Calculated properties

With r²SCAN, we obtain for the lead cadmium selenide PbCdSe2 (P3m1) (at p = 4 GPa) a computed minimum direct band gap of 1.333 eV.
Calculations on C22H12S2 (P21) (+3% shear strain between [010] and [100]) with B3PW91 (remark: doubtful: the cells may differ in a second way, such as a distortion that only some of them made, so their differences needn't come from the stated change) yield a computed minimum direct band gap of 2.446 eV.
Calculations on Hf2SnS2Se4 (P3m1) with LDA (VWN) yield a computed minimum direct band gap of 1.164 eV.
Calculations on the calcium tin zinc oxide CaSnZn2O4 (Pmm2) with HSE yield a computed minimum direct band gap of 2.877 eV.
Calculations on the indium gallium aluminum phosphide In2Ga4AlP7 (R3m) (at p = 1.5 GPa) with GGA-PBEsol yield a computed minimum direct band gap of 1.164 eV.
With HSE06+D3, we obtain for C6HI2N3O6 (C2) a computed minimum direct band gap of 3.107 eV.
With HSE, we obtain for A-type lutetium oxide a computed minimum direct band gap of 5.597 eV. In experiments on Lu2O3 (Ia-3), the band gap is 5.79 eV (optical spectra).
With HISS, we obtain for CAsF5N2OSe2 (P21/c) (lattice parameters set to CAsF5N2OS2 values) a computed minimum direct band gap of 3.507 eV.
Calculations on C4H6N2Te3 (P21/c) with HSE12 yield a computed minimum direct band gap of 2.633 eV and a m_h* (harmonic average over directions) of 1.590 m_e.
With GGA-PBEsol, we obtain for the indium tantalum niobium oxide In2TaNbO8 (P2) ((010) in-plane biaxial strain of -1.2%) a computed minimum direct band gap of 3.589 eV.
With HSE, we obtain for RhGeS (P21/c) (on the lattice of RhSnS) a computed minimum direct band gap of 0.499 eV and a median ħω of optical transitions of 2.091 eV.
With HSE, we obtain for the scandium silver indium sulfide ScAg2InS4 (P2/m) a computed minimum direct band gap of 2.563 eV and a median ħω of optical transitions of 6.243 eV.
With HSE, we obtain for zinc silicate phase II (at p = 7.5 GPa) a computed minimum direct band gap of 4.951 eV. Measurements on Zn2SiO4 (willemite, R-3) at ambient pressure find a band gap of 5.4 eV.
Calculations on scandium aluminate (P21/m) with RS-DDH yield a computed minimum direct band gap of 8.244 eV.
With HSE, we obtain for wolframite InTaO4 (P2/c) (-0.5% biaxial strain in the (001) plane) a computed minimum direct band gap of 5.507 eV, an E_strain of 0.709 meV atom⁻¹ and a half-trace of the in-plane stress tensor (compression negative) of -1.580 GPa.
With HSEsol, we obtain for C5Cl3MnO5Sn (P21/c) ((001) in-plane biaxial strain of +2%) a computed minimum direct band gap of 4.632 eV and a m_h* (harmonic average over directions) of 6.017 m_e.
With DD-RSH-CAM, we obtain for ilmenite CdSnO3 (R-3) a computed minimum direct band gap of 4.103 eV. Measurements on it find a band gap of 3.07 eV (ilmenite).
With evGW0@r2SCAN, we obtain for the scandium gallium carbide ScGa3C3 (P63/mmc) a computed minimum direct band gap of 2.615 eV.
Calculations on SrAlGeH (P3m1) (+2% biaxial strain in the (10-10) plane) with GGA-PBEsol yield a computed minimum direct band gap of 1.143 eV.
Calculations on C5H14ClN3 (P21/c) (at p = 6 GPa) with r2SCAN+D3(BJ) yield a computed minimum direct band gap of 4.780 eV.
With TPSSh, we obtain for the barium strontium aluminum sulfide BaSrAl4S8 (C222) ((100) in-plane biaxial strain of +1%) a computed minimum direct band gap of 4.848 eV.
Calculations on C2H6N10S2 (P-1) ((001) in-plane biaxial strain of +0.5%) with HLE16 yield a computed minimum direct band gap of 2.556 eV.
With r²SCAN, we obtain for CH3SiNO (Pnma) ((001) in-plane biaxial strain of +2%) a computed minimum direct band gap of 6.295 eV.
Calculations on the magnesium cadmium zinc telluride MgCd2Zn3Te6 (Cm) ((010) in-plane biaxial strain of -0.75%) with GGA-PBEsol yield a computed minimum direct band gap of 0.932 eV.